GAM run on Na2HfBr6 (C2/m) finished: cell volume per atom = 33 Å³ per atom
r2SCAN+D3(BJ) run on Sn4N4At3Br (Fmm2) finished: cell volume per atom = 24 Å³ per atom
GFN1-xTB (tight binding) run on B5N3As2 (Imm2) finished: cell volume per atom = 9 Å³ per atom
AM05 run on TiRh2Ga (P4/mmm) finished: cell volume per atom = 14 Å³ per atom
r²SCAN run on Cu2Se (P4_32_12) finished: cell volume per atom = 16 Å³ per atom; vs experimental value: Cu2Se (F-43m): volume = 16.60 Å³/atom (diffraction)
PET-OMat-S+D3(BJ) (machine-learned potential) run on ordered Hg0.125Zn0.875S0.75Te0.25 (P3m1), biaxial ε∥ = +1%, (0001) plane finished: cell volume per atom = 23 Å³ per atom
PET-OMat-S (machine-learned potential) run on Cs3KAu2AsP (Pm), +1% biaxial strain in the (001) plane finished: cell volume per atom = 37 Å³ per atom
PBEsol run on Ti4PAsBiSb (P2/m), biaxial ε∥ = +1.5%, (001) plane finished: cell volume per atom = 19 Å³ per atom
HSE06 run on LaSc2AlN4 (Pmmm) finished: cell volume per atom = 12 Å³ per atom
PBEsol run on TaTiN2 (P31m) finished: cell volume per atom = 11 Å³ per atom
PBEsol run on NiCu4In (P6/mmm) finished: cell volume per atom = 13 Å³ per atom
MACE-MPA-0 (machine-learned potential) run on CsMgZn3As3 (Pmm2) finished: cell volume per atom = 25 Å³ per atom
PBEsol run on AuAg (P-3m1) finished: cell volume per atom = 17 Å³ per atom
MACE-MPA-0 (machine-learned potential) run on Ca2CuZn3 (R-3m) finished: cell volume per atom = 20 Å³ per atom
EDIP (force field) run on SiC (P4_2/mnm) finished: cell volume per atom = 11 Å³ per atom; vs experimental value: SiC (R3m): volume = 10.33 Å³/atom (diffraction)
PET-OMAD-S (machine-learned potential) run on MgSnP2O8 (C2/m) finished: cell volume per atom = 11 Å³ per atom
PBEsol run on CdHf3N4 (Pm-3m) finished: cell volume per atom = 12 Å³ per atom
PBEsol run on CuInS2 (Pmn2_1) finished: cell volume per atom = 21 Å³ per atom; vs experimental value: CuInS2 (I-42d): volume = 21.04 Å³/atom (diffraction)
r²SCAN run on AlB2N3 (P3m1), at a pressure of 5 GPa finished: cell volume per atom = 7 Å³ per atom
r²SCAN run on AlVO4 (F-43m), +2% biaxial strain in the (001) plane finished: cell volume per atom = 21 Å³ per atom
PET-OMAD-S+D3(BJ) (machine-learned potential) run on ordered ZnS0.8Te0.2 (Imm2) finished: cell volume per atom = 20 Å³ per atom
PBEsol run on TiAu2 (I4/mmm), ε_[100] = +0.8%, uniaxial finished: cell volume per atom = 16 Å³ per atom; vs experimental value: unstrained TiAu2 (I4/mmm): volume = 16.74 Å³/atom (diffraction)
SOGGA run on Au2InAg2Sb (P-4m2) finished: cell volume per atom = 21 Å³ per atom
HSE06 run on In4NPAs2 (R3m), ε_[1-100] = +2%, uniaxial finished: cell volume per atom = 24 Å³ per atom